rhombohedral Cd1 Se3 Te1 Zn3 (R3m, No. 160) / LDA / volume: 24.5 Å³/atom
triclinic Al2 Cd2 Te6 Zn1 (P1, No. 1) / r2SCAN+SOC / mean electron effective mass: 0.17 m_e
tetragonal Cd1 Cs1 Li1 Te2 (I-4m2, No. 119) / PBEsol / bulk modulus: 20 GPa
monoclinic As2 Ba1 (P21/m, No. 11) / LDA / density of states within about 0.2 eV of the Fermi level: 0.236 states/eV per atom
Mo3S5Se (R3), on the lattice of Zr3S5Se / rVV10 (remark: without LO-TO splitting) / highest zone-center phonon frequency: 422 cm-1
alpha-WO3 (P4/ncc, No. 130), under biaxial strain of +1% in the (001) plane / HISS (remark: doubtful) / volume: 13.7 Å³/atom; vs experiment: unstrained WO3 (P4/ncc): volume = 13.74 Å³/atom (diffraction)
rhombohedral Ca1 O6 Sn1 Y2 (R3, No. 146) / HSE06 / lattice constant a: 5.664 Å / lattice constant c: 14.95 Å / density: 5.188 g/cm³ / mean distance to the nearest neighbour: 2.133 Å / shortest distance from O to its first shell of neighbours: 2.063 Å / longest distance from O to its first shell of neighbours: 2.462 Å
rhombohedral Au1 Ca1 La2 (R-3m, No. 166) / PET-OMat-S (machine-learned potential) (remark: without LO-TO splitting) / highest zone-center phonon frequency: 121 cm-1